DFT results

According to HSE06, trigonal Ti₆Sc₂N in P-3m1, no. 164 has a bulk modulus B of 110 GPa. According to PET-OMAD-S (machine-learned potential), monoclinic ordered Hf₀.₇₅Zr₀.₂₅Ru in C2/m, no. 12 has a bulk modulus B of 193 GPa. According to HSE06, rhombohedral ordered TlO₃Br₀.₅Cl₀.₅ in R3m, no. 160 has a bulk modulus B of 13 GPa. According to r2SCAN, hexagonal KZnP in P-6m2, no. 187 has a bulk modulus B of 41 GPa. At the PET-OMAD-S (machine-learned potential) level, tetragonal LiMgBN₂ in I-4m2, no. 119 shows a bulk modulus B of 80 GPa. According to MACE-MPA-0 (machine-learned potential), tetragonal TiVAl in I4mm, no. 107 has a bulk modulus B of 108 GPa. At the PBEsol level, cristobalite-type PNO in I2₁2₁2₁, no. 24 shows a bulk modulus B of 49 GPa. When PNO (alloy, I-42d) is measured, the bulk modulus is 71 GPa (X-ray diffraction in a diamond anvil cell to 48 GPa). According to r2SCAN, tetragonal Ag₅Cu₃ in I4mm, no. 107 has a bulk modulus B of 118 GPa. At the PBEsol level, TaAlN in P4/nmm shows a bulk modulus B of 157 GPa. According to MACE-MPA-0 (machine-learned potential), tetragonal Ru₃Co₃Pt₂Ni₂ in P4mm, no. 99 has a bulk modulus B of 238 GPa. At the PBEsol level, tetragonal Ni₅Co₂Sn in I4/mmm, no. 139 shows a bulk modulus B of 204 GPa. According to MACE-MPA-0 (machine-learned potential), rhombohedral TlAgMnSnCl₆ in R3, no. 146 has a bulk modulus B of 30 GPa. At the r2SCAN level, VCo2Ge in Fm-3m shows a bulk modulus B of 221 GPa. At the PBEsol level, Gd3Fe5O12 in Ia-3d (remark: doubtful: the run may have ended in a false, metastable or unconverged electronic or spin state) shows a bulk modulus B of 173 GPa. According to PET-OMat-S (machine-learned potential), rhombohedral PdCo₃GeSi₃ in R3, no. 146 has a bulk modulus B of 182 GPa. According to PET-MAD-S 1.6 (machine-learned potential), tetragonal TaIr₃Al₂ in P4/mmm, no. 123 (under 5 GPa) has a bulk modulus B of 240 GPa.